DFT results

zinc selenide, -2% equibiaxial strain in (110)
functional: DFT (PBEsol)
atomic volume: 21.9 Å³/atom
measured: unstrained ZnSe (F-43m): volume = 22.55 Å³/atom (diffraction)